PBE+D3(BJ) run on β-InSe (P63/mmc), +1.6% biaxial strain in the (0001) plane, other dimensions held (remark: without LO-TO splitting) finished: highest Γ-point phonon frequency = 216 cm^-1; vs experiment: unstrained InSe (P63/mmc): highest zone-centre phonon 227 cm⁻¹ (micro-Raman at room temperature)
PET-OMat-S (machine-learned potential) run on InAlBN3 (P3m1) (remark: without LO-TO splitting) finished: highest Γ-point phonon frequency = 1191 cm^-1
LAK run on L12 Ag3In (remark: without LO-TO splitting) finished: highest Γ-point phonon frequency = 136 cm^-1
r²SCAN run on rhombohedral KNbO3 (R3m) (remark: without LO-TO splitting) finished: highest Γ-point phonon frequency = 592 cm^-1; vs experiment: highest zone-centre phonon 600 cm⁻¹ (A1(TO) frequency)
MACE-MPA-0+D3(BJ) (machine-learned potential) run on InGa2Al2N5 (R3m) (remark: without LO-TO splitting) finished: highest Γ-point phonon frequency = 826 cm^-1
PET-OMAD-S (machine-learned potential) run on TaGe (F-43m) (remark: without LO-TO splitting) finished: highest Γ-point phonon frequency = 245 cm^-1
TPSS run on rock-salt TiN (Fm-3m) (remark: without LO-TO splitting) finished: highest Γ-point phonon frequency = 542 cm^-1
SevenNet-0 (machine-learned potential) run on BiPb2TaO6 (Fm-3m) (remark: without LO-TO splitting) finished: highest Γ-point phonon frequency = 774 cm^-1
PBE run on Na3P (Fm-3m), keeping the Na3As lattice (remark: without LO-TO splitting) finished: highest Γ-point phonon frequency = 175 cm^-1
PBEsol run on O3-NaVS2 (R-3m), on the lattice of NaCrS2 (remark: without LO-TO splitting) finished: highest Γ-point phonon frequency = 308 cm^-1
PBEsol run on gamma-AlH3 (remark: without LO-TO splitting) finished: highest Γ-point phonon frequency = 2024 cm^-1
PET-OMat-S (machine-learned potential) run on TlBiS2 (R-3m), under uniaxial strain of -3.6% in the [11-20] direction (remark: without LO-TO splitting) finished: highest Γ-point phonon frequency = 240 cm^-1
PET-OMAD-S (machine-learned potential) run on 2H-CuInO2 (P63/mmc), -3% biaxial strain in the (0001) plane, other dimensions held (remark: without LO-TO splitting) finished: highest Γ-point phonon frequency = 755 cm^-1; vs experiment: unstrained CuInO2 (3-layer polytype, R-3m): highest zone-centre phonon 678 cm⁻¹ (powder, Raman)
SevenNet-l3i5 (machine-learned potential) run on Au2Cl3 (R-3c) (remark: without LO-TO splitting) finished: highest Γ-point phonon frequency = 204 cm^-1
SevenNet-l3i5 (machine-learned potential) run on La5AlO9 (P3m1) (remark: without LO-TO splitting) finished: highest Γ-point phonon frequency = 708 cm^-1
PBE run on RbOH (Cmcm), +1% biaxial strain in the (001) plane (remark: without LO-TO splitting) finished: highest Γ-point phonon frequency = 3702 cm^-1
PBEsol run on ZrO2 (P42/nmc), +1.2% uniaxial strain along [110] (remark: without LO-TO splitting) finished: highest Γ-point phonon frequency = 638 cm^-1; vs experiment: unstrained ZrO2 (tetragonal, P42/nmc): highest zone-centre phonon 648 cm⁻¹ (powder, Raman spectroscopy)
PET-MAD-S 1.6 (machine-learned potential) run on Al3As2P (P3m1) (remark: without LO-TO splitting) finished: highest Γ-point phonon frequency = 430 cm^-1
Stillinger-Weber (force field) run on WTe2, 2D sheet, ε_biax = +2% in plane (remark: without LO-TO splitting) finished: highest Γ-point phonon frequency = 264 cm^-1
GFN1-xTB (tight binding) run on GeSi9 (Cm) (remark: without LO-TO splitting) finished: highest Γ-point phonon frequency = 443 cm^-1
PBEsol run on Al5BP6 (Cm) (remark: without LO-TO splitting) finished: highest Γ-point phonon frequency = 613 cm^-1
PBEsol run on HgZnTe2 (P3m1), keeping the CdZnTe2 lattice (remark: without LO-TO splitting) finished: highest Γ-point phonon frequency = 175 cm^-1
PBEsol run on B1 CdSe (remark: without LO-TO splitting) finished: highest Γ-point phonon frequency = 100 cm^-1; vs experiment: CdSe (wurtzite, P63mc): zone-centre TO phonon 172 cm⁻¹ (single crystal, E1)
rigid-ion Morse (force field) run on BaSr2Zn3O6 (C2) (remark: without LO-TO splitting) finished: highest Γ-point phonon frequency = 738 cm^-1